CsAlSeS (P2_1/c), (0 1 0) slab | r2SCAN | ionization energy 4.70 eV
Cu3GaS4 (P222_1) | r2SCAN | shear modulus G 30 GPa | modulus of elasticity in tension 80 GPa
ordered SnTe0.25Se1.75 (R3m) | r2SCAN | ΔEf -0.37 eV per atom
Ir2Pd4Ge (P4/mmm) | r2SCAN | shear modulus G 77 GPa | modulus of elasticity in tension 206 GPa
Cu2B2Se3S (C2) | r2SCAN | κ_lat along the a axis at 300 K from the phonon Boltzmann equation in r2SCAN 7.51 W m-1 K-1 | lattice thermal conductivity along the b axis at 300 K (BTE, r2SCAN) 6.80 W m-1 K-1 | c-axis phonon thermal conductivity κph at T = 300 K (Boltzmann transport equation, r²SCAN meta-GGA) 6.82 W m-1 K-1 | Λ at κ_cum/κL = 0.5 (r2SCAN phonon BTE, 300 K) 123.8 nm | κL (avg., isotopically pure, 300 K, r2SCAN-BTE) 7.19 W m-1 K-1 | relative weight of four-phonon processes in the scattering of heat-conducting phonons at 300 K (r2SCAN Boltzmann transport) 6.3 %
Ti3Cu (Pm-3n) | PBEsol | V/N 14.9 Å³/atom [measured: Ti3Cu (P4/mmm): volume 15.53 Å³/atom (diffraction)]
Sc3InO6 (Ibca) | HSE06 | calculated smallest valence-to-conduction band separation at the same k-point 4.99 eV
KB3S5 (C2) | r2SCAN | magnetization M 0.00 Bohr magnetons per atom
LiTl2GaF6 (Fm-3m), (1 1 0) slab | r2SCAN | specific surface energy 0.29 J/m^2
CaVO3 (P2_1/c) | r2SCAN+U | B0 190 GPa
K2CuV2O7 (P-42_1m) | r2SCAN+U | ΔEf -2.16 eV per atom
Bi2S3 (R-3m) | r2SCAN+D4 | ΔEf -0.42 eV per atom [measured: Bi2S3 (bismuthinite, Pnma): formation enthalpy -143.1 kJ/mol]
MgZrOsSn (F-43m) | r2SCAN+rVV10 | ΔEf -0.32 eV per atom
MnCoRhGa (F-43m) | r2SCAN | V/N 13.0 Å³/atom
CaDyTiNbO4N2 (Pc) | r2SCAN | V/N 11.8 Å³/atom
Be2SiO4 (R-3) | first-order quasi-harmonic phonons in HSE06 (with r2SCAN's k-mesh correction) | HSE06 equilibrium volume at 300 K with phonon contributions 8.89 Å³/atom | fraction of the positive contribution to thermal expansion canceled by modes with negative Grüneisen parameters at 300 K (HSE06) 4 % [measured: volume 8.82 Å³/atom (diffraction)]
LaWB4 (P6/mmm) | r2SCAN | ΔEf -0.34 eV per atom
Zn2AuGaTe4 (I-42m), temperature: 900, bands: hse06, carriers: electrons, doping: 19 | phonons at Γ and the response to a field (r2SCAN+rVV10) | relative permittivity εr (static, AMSET input) 13.0 | effective polar optical phonon energy ħω_po 22 meV
Sc2Zr6TiC9 (P-31m), spin-orbit: if heavy | r2SCAN | r2SCAN electron-phonon resistivity at 300 K in the lowest-resistivity direction, including any SOC correction 12.03 μΩ-cm | r2SCAN electrical resistivity anisotropy ratio (max/min, including any SOC correction) 1.01 | phonon contribution to the resistivity at 77 K from Ziman's formula with the r2SCAN functional and any spin-orbit coupling (SOC) correction 0.54 μΩ-cm | temperature coefficient of the phonon-limited resistivity at 300 K 0.507 % per K | τ_Drude (300 K, r2SCAN, SOC-corrected where applicable) 19.1 fs | plasma frequency ωp (r²SCAN, with any spin-orbit correction) 4.60 eV
MgHfAgB3 (P-3m1), element: Ag | r2SCAN, harmonic | r2SCAN frequency of the lowest optical mode at Γ (negative values denote imaginary frequencies) 41 1/cm | r2SCAN maximum zone-center phonon frequency without the nonanalytic correction 860 1/cm | lowest wavenumber of the cell-doubling phonons calculated with r2SCAN (negative if imaginary) 19 1/cm | r2SCAN imaginary soft-mode frequency (most negative value, 0 if none) 0 1/cm | maximum phonon frequency (r2SCAN) 860 1/cm | mode-averaged phonon frequency ω_avg from the r2SCAN meta-GGA 399 1/cm
ScMo2O6N (Pa-3) | r2SCAN | shear modulus G 27 GPa | modulus of elasticity in tension 70 GPa
Y3C12P2 (R-3m), spin-orbit: if heavy | phonons alone in r2SCAN, at 300 K | phonon-limited electrical resistivity at 300 K (r2SCAN, including any spin-orbit correction) 15.23 μΩ-cm | electron mean free path λ at 300 K (r2SCAN, with any SOC correction) 15.7 nm
CdInSbTe (R3m), temperature: 300 | r2SCAN | c-axis phonon thermal conductivity κph at T = 300 K (Boltzmann transport equation, r²SCAN meta-GGA) 5.87 W m-1 K-1
Ca2Mg2AlON3 (P3m1) | HSE06 | ΔEf -1.34 eV per atom
TiO2 (C2/m), temperature: 300 | r2SCAN | c-axis phonon thermal conductivity κph at T = 300 K (Boltzmann transport equation, r²SCAN meta-GGA) 8.42 W m-1 K-1 [measured: TiO2 (rutile, P42/mnm): thermal conductivity 10 W/(m K) (along c, 300 K)]
Nb5V2Si (I4/mcm) | r2SCAN | calculated bandgap 0.00 eV
CsIn3Sb2Te2 (I-4m2), (0 0 1) slab | r2SCAN+rVV10 | ionization energy 2.24 eV
Ga2Te5 (C2/m), temperature: 600, bands: hse06, carriers: holes, doping: 19 | strained cells' levels (r2SCAN, without spin-orbit coupling) | deformation potential constant for holes 2.2 eV
LiMnCuAl (F-43m), (1 0 0) slab | r2SCAN | specific surface energy 1.49 J/m^2
Mn5N3 (I4/mmm) | r2SCAN | B0 130 GPa
GaAlF4 (Cc) | HSE06 | calculated smallest valence-to-conduction band separation at the same k-point 4.20 eV
Ir4Si5 (P2_1/m) | r2SCAN | ωp,mid/ωp,max (principal values) 0.53 | flat-surface solar absorptance 59 % | T_vis (daylight, 10 nm thick film) 33 % | negative of the ratio of the real to the imaginary part of the permittivity at 633 nm 0.00 | reflectance (633 nm) 38 % | reflectance difference between polarizations at 633 nm 10 points